| Formula | Symmetry | Case | Theory | Result | lab value |
|---|---|---|---|---|---|
| Cd3 Hg1 Se4 | No. 215 | - | r2SCAN+rVV10 | ΔEf -0.6 eV per atom | - |
| Cd3 Mg2 S4 Te1 | No. 36 | light: lamp, lifetime: 1, gap: HSE06, bands: semilocal | HSE06, with r2SCAN's spin-orbit correction | calculated absorber band gap in the cell 2.37 eV | - |
| cristobalite-type BPO4 | I-4 | - | DFT-r2SCAN | G 66 GPa; Young's modulus (Y) 148 GPa | - |
| Ge1 I3 | No. 62 | - | DFT-HSE06 | calculated direct gap Eg^dir 2.75 eV | - |
| Ba3P6O6N8 | P-3 | (21-30) surface | DFT-r2SCAN | surface energy 1.1 J/m^2 | - |
| Rh2Ge3 | R-3c | (11-23) surface, another cut | DFT-r2SCAN | surface energy 1.1 J/m^2 | - |
| Al2 Rh1 | No. 227 | - | DFT-r2SCAN | mean atomic volume 15 Å^3/atom | - |
| Chevrel-phase BaMo6S8 | - | - | DFT-r2SCAN | ΔEf -1.1 eV per atom | - |
| Fe4 Si2 Y1 | No. 58 | - | DFT-r2SCAN | largest local moment 2.58 μB; Js 1.07 T; abs(P(EF)) 24 %; energy by which FM order is favored over the best competing order 8 meV per magnetic atom | - |
| BaP3 | C2/m | - | the RPA on formation and cohesion (on r2SCAN's orbitals) | cohesive energy E_coh from ACFDT-RPA 3.76 eV per atom; formation energy in the random phase approximation -0.81 eV per atom | - |
| scheelite zirconium orthogermanate | - | - | G0W0 from r2SCAN, before the exciton | calculated QP gap Eg (G₀W₀, no e–h interaction) 6.33 eV | - |
| H6 La1 Ni2 | No. 191 | - | the RPA on the volume (on r2SCAN's orbitals) | RPA atomic volume 8.16 Å^3/atom | - |
| Bi2TiO5 | Cmc21 | - | DFT-r2SCAN | calculated density 7.30 g/cm³; energy relative to competing phases 13 meV/atom; cohesive energy 4.98 eV per atom | - |
| Ca2 O8 Sn3 | No. 12 | - | DFT-HSE06 | calculated direct gap Eg^dir 4.59 eV | - |
| monoclinic nickel(II) tungstate | - | - | DFT-HSE06 | elastic modulus E at the HSE06 level 188 GPa; G 71.5 GPa; B 171 GPa; smallest directional shear modulus 35.3 GPa | bulk modulus = 137 GPa (monoclinic wolframite, powder, high-pressure synchrotron XRD) |
| Ba1 Cr1 F7 Mg1 | No. 14 | - | r2SCAN+U | ΔEf -3.7 eV per atom | - |